Simulation summary

| Compound | Symmetry | System | experimental value | Functional | Remark | Volume per atom [A^3/atom] |
|---|---|---|---|---|---|---|
| Y₂SnGeO₇ | Cm | - | - | hybrid DFT (HSE06) | - | 14.9 |
| Ca6SbP5 | P31m | - | - | PET-OMat-S (machine-learned potential) | - | 25.8 |
| FeCo₈ | I4/mmm | +2% strain applied along the [110] axis | - | SevenNet-l3i5 (machine-learned potential) | - | 11.1 |
| Na₂InBiBr₆ | R3 | - | - | PET-OMat-S (machine-learned potential) | - | 35.5 |
| CaLa₂Zn₆ | P6/mmm | - | - | DFT (PBEsol) | - | 21.4 |
| Zr₄NbN₅ | R3̄m | - | - | PET-OMat-S (machine-learned potential) | - | 11.9 |
| Ni4Sn | R-3m | - | - | DFT (r2SCAN) | - | 13.2 |
| niobium gallium carbide MAX phase | - | +1.6% strain applied along the [112̄0] axis | - | DFT (PBEsol) | - | 14.3 |
| Ta₃Ag | Cmmm | external pressure of 8 GPa | - | PET-OMat-S (machine-learned potential) | - | 17.3 |
| Fe2Pt3Pd7 | C2/m | - | - | r2SCAN+rVV10 | - | 14.5 |
| Sc₃Te₄ | I4̄3d | - | - | DFT (PBEsol) | - | 24.7 |
| Ta₅Mn₄Ni | P4/mmm | - | - | DFT (PBEsol) | - | 13.9 |
| Sc₂Cu₂Sn | P4/mbm | - | - | TM | doubtful: the cell isn't fully relaxed | 17.5 |
| C₁₆H₃₀Si₂ | P1̄ | external pressure of 1 GPa | C16H30Si2 (P-1) at ambient pressure: volume = 9.78 Å³/atom (178 K, diffraction) | rVV10 | - | 8.3 |
| V2MoSe6 | P-1 | C2/m order | - | rVV10 | - | 21.0 |
| AgLiZnGeTe₄ | I4̄ | - | - | DFT (r2SCAN) | - | 30.0 |
| CrV₂CN₂ | Fmmm | -1% (001) biaxial strain | - | DFT (PBEsol) | - | 8.4 |
| IrCo₃ | Imm2 | - | - | DFT (r2SCAN) | - | 11.8 |
| InSbO2 | R-3m | - | - | SevenNet-l3i5 (machine-learned potential) | - | 16.4 |
| V₂NiRh | Cmcm | +1% strain applied along the [100] axis | - | MACE-MPA-0 (machine-learned potential) | - | 13.0 |
| Li₃PdGa₃Sn₂ | P6̄2m | - | - | DFT (PBEsol) | - | 17.5 |
| HfTi2Cu4Si4 | Imm2 | -1% biaxial strain in the (010) plane | - | DFT (r2SCAN) | - | 13.7 |
| VW₃C₂N₂ | P3m1 | - | - | PET-OMat-S (machine-learned potential) | - | 10.1 |
| ordered In₀.₂₅Sc₀.₇₅N | Imm2 | - | - | DFT (r2SCAN) | - | 13.8 |
| Fe₂PdAlC | P4/mmm | - | - | DFT (PBEsol) | - | 11.4 |
| ScTiNi | Pnma | - | - | DFT (LDA) | - | 15.7 |
| MgCd3S4 | R3m | - | - | hybrid DFT (HSE06) | - | 24.8 |
| ordered Ga₁.₅Al₀.₅NAs | Pm | -2% (001) biaxial strain | - | DFT (r2SCAN) | - | 15.8 |
| ordered AlP₀.₅Sb₀.₅ | Ama2 | - | - | DFT (PBEsol) | - | 24.5 |
| niobium digermanide | I4/mmm | - | - | r2SCAN+D3(BJ)-ATM+SOC | - | 16.1 |
| Sr₃Al₂Sn₄ | C2/m | - | - | PET-OMat-S (machine-learned potential) | - | 30.1 |
| Mn₅Si₂ | C2/m | - | Mn5Si2 (P41212): volume = 12.35 Å³/atom (diffraction) | PET-OMat-S (machine-learned potential) | - | 11.0 |